First-principles data

compound  space group  system  functional  remark  result  experiment
CaCsAt3  P63/mmc, hexagonal  -  AM05+SOC  -  computed band gap 2.02 eV  -
PtLaSb  P3m1, trigonal  -  PET-MAD-S 1.6 (machine-learned potential)  doubtful  lowest optical phonon at the zone centre (negative if imaginary) 35.26 cm⁻¹  -
MoTi3  P4/nmm, tetragonal  -  DFT-LDA  -  volume 15.6 Å³ per atom  -
CaC2-type barium dioxide  -  uniaxially strained by -1% along [100]  PET-MAD-S 1.6 (machine-learned potential)  -  energy relative to the unstrained cell 0.556 meV/atom; uniaxial stress, positive in tension -1.029 GPa  -
hexagonal GaInO3  P63/mmc, hexagonal  biaxially strained by -0.8% in the (11-20) plane  CAM-B3LYP  -  computed band gap 6.41 eV  unstrained GaInO3 (β-Ga2O3 type, C2/m): band gap = 3.3 eV (approximate)
SnPd5Si  P4/mmm, tetragonal  -  HSE06 hybrid DFT  -  volume 15.6 Å³ per atom  -
GeNb3C3Sn  Pmm2, orthorhombic  biaxially strained by +1.5% in the (001) plane  HSE12s  -  density of states within about 0.2 eV of the Fermi level 0.389 states/eV per atom  -
hafnium germanate  I-4m2, tetragonal  -  DFT (PBEsol)  -  elastic constant C33 261.4 GPa; elastic constant C44 44.91 GPa; Poisson's ratio (Hill average) 0.354; longitudinal speed of sound in a polycrystal 6.110 km/s; transverse speed of sound in a polycrystal 2.903 km/s; elastic Debye temperature 421.2 K  -
alpha-Bi2SeO5  Aem2  -0.8% biaxial strain in the (100) plane  rVV10  -  volume 16.3 Å³ per atom  unstrained Bi2SeO5 (Aem2): volume = 15.91 Å³/atom (293 K, diffraction)
CuSr2  I4/mmm, tetragonal  -  DFT (PBEsol)  -  volume 33.1 Å³ per atom  -
K6Au2SeS3  R3  -  PET-OMAD-S (machine-learned potential)  -  shear modulus (Hill average) 9.02 GPa; Young's modulus (Hill average) 23.55 GPa; highest zone-centre vibration of the computed cell 344.3 cm⁻¹; energy of mixing from K3AuSe2 and K3AuS2 in the R-3c structure 1.239 meV/atom; Poisson's ratio (Hill average) 0.305; longitudinal speed of sound in a polycrystal 3.025 km/s  -
stannic oxide  I4/m, tetragonal  -  SOGGA  -  formation energy -1.69 eV per atom  SnO2 (tetragonal, P42/mnm): formation enthalpy = -580.7 kJ/mol (298 K)
InSbSSe2  P3m1  +3% shear strain between [11-20] and [1-100]  rVV10  without LO-TO splitting  highest zone-center phonon frequency 211 cm⁻¹  -
InSrGeH  P3m1, trigonal  -  vdW-DF3-opt2  -  lowest optical phonon at the zone centre (negative if imaginary) 100.7 cm⁻¹  -
ErSeF  P4/nmm, tetragonal  -  r2SCAN meta-GGA  -  volume 17.6 Å³ per atom  ErSeF (Pnma): volume = 21.06 Å³/atom (diffraction)
Cl3F  Cmc21, orthorhombic  P = 8 GPa  r2SCAN+D3(BJ)  -  volume 17.4 Å³ per atom  -